DFT results

At the r²SCAN level, rutile WO$_{2}$ (P4$_{2}$/mnm) (at a pressure of 1.5 GPa) shows a volume of 11.0 A^3/atom. In experiments on WO2 (P21/c) at ambient pressure, the volume is 11.09 Å³/atom (diffraction).
According to PET-OMAD-S (machine-learned potential), Sc$_{6}$C (P$\bar{3}$1m) has a ΔE$_{f}$ of -0.17 eV per atom.
At the optPBE-vdW level, Co2Pd2Ni (I4mm) shows a magnetic moment of 0.89 μ_B/atom.
At the HSE06 level, Ag$_{2}$SnSiTe$_{4}$ (Ama2) (remark: doubtful: it includes the strain energy of another functional's geometry) shows a ΔE vs. Fmm2 order of 83.58 meV atom⁻¹.
According to PET-OMAD-S (machine-learned potential), Sr$_{2}$ZnAg$_{4}$Ga$_{3}$ (P$\bar{4}$m2) has a volume of 21.1 A^3/atom.
According to r²SCAN, Nb4Ni3 (P6/mmm) has a volume of 14.6 A^3/atom.
At the r²SCAN level, Zr3TiO8 (P-43m) (remark: doubtful) shows a CBM effective mass of 2.03 m0.
At the AM05 level, In$_{4}$Sn$_{4}$Bi$_{3}$Sb (P$\bar{4}$3m) shows a volume of 32.5 A^3/atom.
At the LDA+SOC level, B19 TiAu martensite shows a DOS within ~0.2 eV of E$_{F}$ of 1.129 states/eV per atom, a largest local magnetic moment (spin contribution) of 0.348 Bohr magnetons and a maximum absolute local orbital moment of 0.004 Bohr magnetons. Experimentally, it has an ordered moment of 0.15 μB (orthorhombic Pmma, for Ti, neutron diffraction).
At the HSE06 level, PbSiGe$_{2}$ (Amm2) shows a calculated VBM–CBM gap of 0.00 eV.
At the GGA-PBEsol level, Ti$_{4}$NiRh (P4/mmm) (remark: doubtful: the average over energy may be far from the value at the Fermi level itself, and can even change the other way) shows a DOS within ~0.2 eV of E$_{F}$ of 0.678 states/eV per atom.
At the PET-OMat-S (machine-learned potential) level, HfTiIr$_{2}$Co$_{2}$Ga$_{2}$ (P$\bar{4}$m2) shows a volume of 14.4 A^3/atom.